Calculations on RbC9 (#12) with r2SCAN yield a net magnetic moment of 0.00 μB/atom.
With r2SCAN, we obtain for KY3ThCoNi2C9 (Pc) a net magnetic moment of 0.00 μB/atom.
With r2SCAN, we obtain for AlNb2ZrC2 (#166) a net magnetic moment of 0.00 μB/atom.
Calculations on CoV3B4 (#25) with r2SCAN yield a net magnetic moment of 0.00 μB/atom.
Calculations on V2SiO4 (Cmmm) with r2SCAN yield a net magnetic moment of 0.00 μB/atom.
Calculations on Be5ZnLiBO8 (#111) with r2SCAN yield a net magnetic moment of 0.00 μB/atom.
Calculations on Ta2Si (P6222) with r2SCAN yield a net magnetic moment of 0.00 μB/atom.
Calculations on L12 erbium trialuminide with r2SCAN (remark: 4f moments left out) yield a net magnetic moment of 0.00 μB/atom. In the lab, ErAl3 (Pm-3m) shows a saturation moment per atom of 1.163 μB (in a saturating field, 2 K, SQUID magnetometry).
With PBEsol, we obtain for AlGaCu2S4 (#121) a net magnetic moment of 0.00 μB/atom.
Calculations on Ga8Be3GeSi2B2As16 (#81) with r2SCAN yield a net magnetic moment of 0.00 μB/atom.
With r2SCAN, we obtain for CrB-type tantalum monoboride a net magnetic moment of 0.00 μB/atom.
Calculations on Al5GaO9 (#147) with r2SCAN yield a net magnetic moment of 0.00 μB/atom.
With r2SCAN, we obtain for calcium tetrafluoroborate (#142) a net magnetic moment of 0.00 μB/atom.
Calculations on Co3Fe4B2 (#123) with r2SCAN yield a net magnetic moment of 1.67 μB/atom.
With r2SCAN, we obtain for hafnium monoboride (#63) a net magnetic moment of 0.00 μB/atom.
With r2SCAN, we obtain for Cd2Sr2SbAsF2 (#51) a net magnetic moment of 0.00 μB/atom.